First-principles data

Calculations on Mo2Ru4AgAl (R-3m) (-2.4% uniaxial strain along [0001]) with r²SCAN yield a unit-cell edge length a of 4.367 Å, a c lattice constant of 20.80 Å, a ρ of 10.60 g cm⁻³, a nearest-neighbor distance averaged over all atoms of 2.540 Å, a shortest bond length from Mo to its first coordination sphere of 2.549 Å and a longest Mo bond length in the first coordination shell of 3.086 Å. With r²SCAN, we obtain for Mg₅SSe₄ (Immm) a unit-cell edge length a of 3.823 Å, a cell length b of 5.414 Å, a c lattice constant of 19.14 Å, a ρ of 3.936 g cm⁻³, a nearest-neighbor distance averaged over all atoms of 2.680 Å and a shortest bond length from Se to its first coordination sphere of 2.693 Å. Calculations on GaAl₂P₂As (P3m1) (at p = 0.5 GPa) with r²SCAN yield a unit-cell edge length a of 3.906 Å, a c lattice constant of 9.562 Å, a ρ of 3.424 g cm⁻³, a nearest-neighbor distance averaged over all atoms of 2.375 Å, a shortest bond length from P to its first coordination sphere of 2.362 Å and a longest P bond length in the first coordination shell of 2.382 Å. Calculations on hexagonal InGaO₃ (P6₃/mmc) with r²SCAN yield a unit-cell edge length a of 3.321 Å, a c lattice constant of 12.04 Å, a ρ of 6.713 g cm⁻³ and a nearest-neighbor distance averaged over all atoms of 1.988 Å. In experiments on it, a = 3.31, c = 12.039 Å (database record of J. Inorg. Nucl. Chem. 30). Calculations on YP5 (P21/m) (+1.6% uniaxial strain along [010]) with HSE yield a unit-cell edge length a of 4.926 Å, a cell length b of 9.535 Å, a c lattice constant of 5.331 Å, a ρ of 3.307 g cm⁻³, a nearest-neighbor distance averaged over all atoms of 2.297 Å and a shortest bond length from Y to its first coordination sphere of 2.937 Å. Calculations on NaAl2S3I (Cm) (-1.5% biaxial strain in the (001) plane) with r²SCAN yield a unit-cell edge length a of 12.30 Å, a cell length b of 3.697 Å, a c lattice constant of 8.050 Å, a ρ of 2.734 g cm⁻³, a nearest-neighbor distance averaged over all atoms of 2.355 Å and a shortest bond length from Na to its first coordination sphere of 2.737 Å. Calculations on NiPtPd₈Bi₂ (C2/m) (at p = 6 GPa) with r²SCAN yield a unit-cell edge length a of 9.241 Å, a cell length b of 8.447 Å, a c lattice constant of 4.859 Å, a ρ of 13.56 g cm⁻³, a nearest-neighbor distance averaged over all atoms of 2.755 Å and a shortest bond length from Ni to its first coordination sphere of 2.749 Å. With r²SCAN, we obtain for ZrGeO4 (I41/amd) (-0.5% biaxial strain in the (001) plane) a unit-cell edge length a of 6.679 Å, a c lattice constant of 6.297 Å, a ρ of 5.388 g cm⁻³, a nearest-neighbor distance averaged over all atoms of 1.804 Å, a shortest bond length from Ge to its first coordination sphere of 1.741 Å and a longest Ge bond length in the first coordination shell of 1.741 Å. In the lab, unstrained ZrGeO4 (I41/amd) shows a = 6.694, c = 6.265 Å (powder, X-ray diffraction). With r²SCAN, we obtain for Pb₃Sn₃S₄Se₂ (P3m1) (+1% strain applied along the [0001] axis) a unit-cell edge length a of 4.194 Å, a c lattice constant of 21.12 Å, a ρ of 6.523 g cm⁻³, a nearest-neighbor distance averaged over all atoms of 2.883 Å, a shortest bond length from Pb to its first coordination sphere of 2.880 Å and a longest Pb bond length in the first coordination shell of 3.136 Å. With r²SCAN, we obtain for RbK₃Na₄S₄ (I4mm) a unit-cell edge length a of 6.516 Å, a c lattice constant of 14.87 Å, a ρ of 2.224 g cm⁻³, a nearest-neighbor distance averaged over all atoms of 2.933 Å, a shortest bond length from S to its first coordination sphere of 2.777 Å and a longest S bond length in the first coordination shell of 3.407 Å. With r²SCAN, we obtain for Sr₄ZnIn (P4/mmm) (+1.2% strain applied along the [001] axis) a unit-cell edge length a of 3.998 Å, a c lattice constant of 14.74 Å, a ρ of 3.740 g cm⁻³, a nearest-neighbor distance averaged over all atoms of 3.436 Å, a shortest bond length from Zn to its first coordination sphere of 3.382 Å and a longest Zn bond length in the first coordination shell of 3.382 Å. Calculations on BaMgAgGe₂ (I4̄m2) with r²SCAN yield a unit-cell edge length a of 4.585 Å, a c lattice constant of 11.24 Å, a ρ of 5.829 g cm⁻³ and a nearest-neighbor distance averaged over all atoms of 2.822 Å. With r²SCAN, we obtain for In₄PSb₃ (R3m) (-1.5% isotropic strain within the (0001) plane) a unit-cell edge length a of 4.455 Å, a c lattice constant of 44.78 Å, a ρ of 5.537 g cm⁻³, a nearest-neighbor distance averaged over all atoms of 2.712 Å, a shortest bond length from Sb to its first coordination sphere of 2.778 Å and a longest Sb bond length in the first coordination shell of 2.840 Å. Calculations on Sr₅MgO₆ (C2/m) (+2% isotropic strain within the (100) plane) with r²SCAN yield a unit-cell edge length a of 6.102 Å, a cell length b of 10.91 Å, a c lattice constant of 6.261 Å, a ρ of 4.734 g cm⁻³, a nearest-neighbor distance averaged over all atoms of 2.442 Å and a shortest bond length from Sr to its first coordination sphere of 2.514 Å. Calculations on La₃CoSn (Pm3̄m) (+1.6% isotropic strain within the (111) plane) with r²SCAN yield a unit-cell edge length a of 5.324 Å, a ρ of 6.544 g cm⁻³, a nearest-neighbor distance averaged over all atoms of 2.876 Å, a shortest bond length from La to its first coordination sphere of 2.662 Å, a longest La bond length in the first coordination shell of 2.662 Å and a relative change in the (111) interplanar spacing of -0.948 %. Calculations on ScSb (P6₃/mmc) (at p = 1 GPa) with r²SCAN yield a unit-cell edge length a of 4.134 Å, a c lattice constant of 6.923 Å, a ρ of 5.404 g cm⁻³, a nearest-neighbor distance averaged over all atoms of 2.948 Å, a shortest bond length from Sc to its first coordination sphere of 2.948 Å and a longest Sc bond length in the first coordination shell of 2.948 Å.